Simulation summary

B3LYP gives antiperovskite Ca3SnO a computed E_gap of 0.8 eV.
WC gives the (11-20) surface of Ga2CO [P3m1] (5.0 Å film) a computed E_gap of 0.0 eV.
DFT-LDA gives the (010) surface of HfTiO4 [Pc] (4.9 Å film) a computed E_gap of 3.5 eV. In experiments on HfTiO4 (orthorhombic, Pbcn), the optical gap is 3.42 eV (film, annealed, indirect allowed transition, XPS Hf:Ti 0.38:0.62, optical absorption).
HSE06@PBE predicts that the (10-10) surface of hexagonal cadmium telluride (slab thickness = 12.1 Å) has a computed E_gap of 1.8 eV. As measured, CdTe (P63mc) has a band gap of 1.47 eV (film, UV-Vis absorption).
DFT-LDA gives the (110) surface of zinc-blende copper(I) chloride (slab thickness = 5.8 Å) (remark: doubtful: the cells may differ in a second way, such as a distortion that only some of them made, so their differences needn't come from the stated change) a computed E_gap of 1.5 eV. When bulk CuCl (F-43m) is measured, the band gap is 3.4 eV (direct).
DFT-LDA gives a 2D sheet of rhombohedral InGaSe2 [#160] (1L) a computed E_gap of 1.5 eV.
HSE06@PBE predicts that Al4GeO8 [C2/m] has a computed E_gap of 5.9 eV.
PBE0@PBE gives monoclinic Li2TaNbN4 [#12] a computed E_gap of 2.7 eV.